When Al₆Cu₄IrRu (P2/m) is calculated with PBE, the computed electronic band gap is 0.00 eV. When Zn₃Cu₂O₅ (Imm2) is calculated with SevenNet-l3i5 (machine-learned potential) (remark: without LO-TO splitting), the top zone-centre optical mode is 497 cm-1. We ran LDA on Ta₂LuLaO₈ (P2) (remark: doubtful: it includes the strain energy of another functional's geometry) and found that its ΔH_f is -3.54 eV atom⁻¹. In the lab, Ti (P6/mmm) shows a C44 of 70.5 GPa (300 K, measured polycrystal stiffness). In the lab, Ti (P63/mmc) shows a Poisson's ratio of 0.32 (polycrystal, 295 K), a longitudinal speed of sound of 6070 m/s (298 K) and a transverse speed of sound of 3.1 km/s. In the lab, Ti (α, hcp, P63/mmc) shows a Debye temperature of 426 K. When omega-phase titanium is calculated with PET-OMat-S (machine-learned potential), the C44 is 49.07 GPa, the ν_H is 0.252, the isotropic aggregate V_P is 6.401 km s⁻¹, the transverse sound velocity v_t of the polycrystalline aggregate is 3.685 km s⁻¹ and the Debye temperature derived from elastic moduli is 472.4 K. When a freestanding sheet of ordered HfTe₀.₅Se₀.₅S is calculated with r2SCAN, the ionisation energy is 5.84 eV. When GaAl₂As₃ (I-4m2) ((110) in-plane biaxial strain of +3%, no out-of-plane cell relaxation) is calculated with GFN1-xTB (tight binding), the lowest zone-centre optic mode frequency (negative when imaginary) is 63.46 cm-1. We ran r2SCAN on LaScO₃ (lanthanum scandate) (P3m1) and found that its average electron effective mass is 1.03 m0. We ran PBE+U on OsMnCa₂O₆ (I4/m) and found that its ΔH_f is -2.39 eV atom⁻¹. When ordered PbS₀.₅Se₀.₅ (P4/mmm) (under uniaxial strain of +1% in the [001] direction) is calculated with BLYP, the volume is 30.7 A^3/atom. We ran PBE on InAuCuPd (F-43m) (under 5 GPa pressure) and found that its volume is 16.0 A^3/atom. When ordered Ta₀.₂Nb₀.₈N (Cm) is calculated with r2SCAN, the ΔH_f is -1.38 eV atom⁻¹. Measurements on unstrained AgBr (Fm-3m) find a band gap of 2.5 eV (powder, UV-vis diffuse reflectance). We ran PBE on AgBr (silver(I) bromide) (Fm-3m) (with the lattice vectors of AgCl) and found that its computed electronic band gap is 0.67 eV. When Ni₃Co₃Fe₂ (P4mm) is calculated with vdW-DF-cx, the electronic DOS in a window of about ±0.2 eV centered on the Fermi energy is 0.811 states/eV per atom, the spin polarization near E_F is -51.04 % and the highest spin magnetic moment among all atomic sites is 2.697 Bohr magnetons. When AlIn₂P₃ (I-4m2) is calculated with GW (G0W0@PBE), the computed electronic band gap is 1.78 eV. When Ag₅PS₄Cl₂ (Amm2) (-0.8% (010) biaxial strain) is calculated with PBE, the ΔE vs. the undeformed cell is 0.606 meV/atom and the average of the two in-plane principal stresses (tension taken as positive) is -0.473 GPa. We ran r²SCAN+D3(BJ)-ATM on Sn₃ZrHf₂N₈ (P1) (remark: doubtful) and found that its direction-averaged hole mass m_h (harmonic mean) is 2.826 m0. When Mo₃ZrS₈ (Pmm2) is calculated with PBE+D3(BJ), the ΔH_f is -1.06 eV atom⁻¹. We ran r2SCAN on Al₂TiLa₃O₉ (P4/mmm) (remark: doubtful: it includes the strain energy of another functional's geometry) and found that its ΔH_f is -3.61 eV atom⁻¹. When TiO (P63/mmc) is calculated with LDA (VWN) (remark: doubtful: it includes the strain energy of another functional's geometry), the relative energy vs. the C2/m polymorph is 46.75 meV/atom. When Sn2Si3Ge5 (Imm2) (+2% biaxial strain in the (001) plane, other dimensions held) is calculated with GFN1-xTB (tight binding), the ΔE vs. the undeformed cell is 9.227 meV/atom and the average of the two in-plane principal stresses (tension taken as positive) is 2.818 GPa. When Ga3As2Sb (F222) (Imm2 order) is calculated with PET-OMat-S (machine-learned potential), the volume is 25.8 A^3/atom. When ordered Zr₀.₅Ti₀.₅N (P4/mmm) (+1.5% (100) biaxial strain) is calculated with vdW-DF2, the electronic DOS in a window of about ±0.2 eV centered on the Fermi energy is 0.444 states/eV per atom and the avg. Fermi velocity v_F is 6.793 10⁵ m/s. When Bi2RuAlO6 (R-3) is calculated with PBE+U, the net magnetization is 0.09 μ_B/atom. We ran PBE on Sn₆Ni₄Er (I-42m) and found that its cell parameter a is 6.792 Å and its c-axis length is 9.430 Å. We ran PBEsol on ordered Cs₀.₅Rb₂.₅AuGe₄ (Pmm2) (-0.8% (001) biaxial strain) and found that its cell parameter a is 6.893 Å, its unit cell dimension b is 12.21 Å, its c-axis length is 6.114 Å, its mass per unit volume is 4.953 g/cc, its mean nearest-neighbor separation is 2.883 Å and its shortest Cs–neighbor distance in the first coordination shell is 3.536 Å. We ran PBE+U on SnNiCsO₄ (P2₁) and found that its highest spin magnetic moment among all atomic sites is 2.100 Bohr magnetons. We ran revPBE on CuZr (Cm) (+3% biaxial strain in the (010) plane, other dimensions held) and found that its computed electronic band gap is 0.00 eV. When white tin (tin) (under uniaxial strain of -2.4% in the [110] direction) is calculated with PBE, the mean transverse normal strain is 0.720 %. When ZrO₂ (zirconium dioxide) (C2/m) is calculated with SCAN (remark: doubtful), the direction-averaged hole mass m_h (harmonic mean) is 3.597 m0. We ran PBE on GaSb₂ (Pa-3) and found that its volume is 27.1 A^3/atom. When Hf₂Ba₂SiCl₅ (Immm) is calculated with vdW-DF2 (remark: doubtful: it relaxed to a cell whose proportions differ from the given one's by over 8%), the volume is 29.4 A^3/atom. We ran HSE06@PBE on RbSbF₆ (rubidium hexafluoroantimonate) (R-3) and found that its computed electronic band gap is 7.76 eV.